| Crystal | Space group | System | Theory | Result | experiment |
|---|---|---|---|---|---|
| tetragonal Mo3Co4Ni5 | P4/mmm | - | MACE-MPA-0 (machine-learned potential) | G_Hill 90.04 GPa; Hill-averaged Young's modulus 235.4 GPa; elastic modulus C11 291.3 GPa; elastic modulus C12 164.2 GPa; elastic modulus C13 155.2 GPa; elastic modulus C33 297.3 GPa | - |
| orthorhombic YTaO4 (yttrium tantalate) | Cmc21 | - | optPBE-vdW | G_Hill 68.84 GPa; Hill-averaged Young's modulus 171.0 GPa; ν_H 0.242; longitudinal sound speed in the polycrystalline material 5.432 km s⁻¹; transverse elastic wave velocity in the polycrystal 3.168 km s⁻¹ | YTaO4 (P2/c): Young's modulus 182 GPa (film, nanoindentation) |
| MoPt5 | P4/mmm | - | PET-OMat-S (machine-learned potential) | G_Hill 81.87 GPa; Hill-averaged Young's modulus 220.8 GPa; elastic modulus C11 392.1 GPa; elastic modulus C12 137.9 GPa; elastic modulus C13 197.6 GPa; elastic modulus C33 331.8 GPa | - |
| imiterite Ag2HgS2 | - | - | PET-OMAD-S (machine-learned potential) | G_Hill 14.68 GPa; Hill-averaged Young's modulus 40.96 GPa; ν_H 0.395; longitudinal sound speed in the polycrystalline material 3.241 km s⁻¹; transverse elastic wave velocity in the polycrystal 1.350 km s⁻¹; θ_D from elastic constants 168.0 K | - |
| trigonal RbCaSbBr6 | P312 | - | DFT-PBEsol | G_Hill 3.99 GPa; Hill-averaged Young's modulus 10.66 GPa; elastic modulus C11 22.90 GPa; elastic modulus C12 13.83 GPa; elastic modulus C13 8.15 GPa | - |
| rhombohedral CaY2ZrO6 | R3 | - | SevenNet-0+D3(BJ) (machine-learned potential) | G_Hill 54.91 GPa; Hill-averaged Young's modulus 144.3 GPa; elastic modulus C11 234.4 GPa; elastic modulus C12 124.0 GPa; elastic modulus C13 84.61 GPa; elastic modulus C33 151.9 GPa | - |
| monoclinic BeZnSi2As4 | C2 | - | MACE-MPA-0 (machine-learned potential) | G_Hill 36.70 GPa; Hill-averaged Young's modulus 94.52 GPa; maximum zone-centre vibrational frequency of the computational cell 480.7 cm-1; energy relative to the I-4 ordering 1.387 meV per atom; ν_H 0.288; longitudinal sound speed in the polycrystalline material 5.362 km s⁻¹ | - |
| InAl3SbAs3 | P3m1 | on the lattice of GaAl3SbAs3 | DFT-PBEsol | G_Hill 30.69 GPa; Hill-averaged Young's modulus 81.33 GPa; elastic modulus C11 121.9 GPa; elastic modulus C12 59.27 GPa; elastic modulus C13 47.31 GPa | - |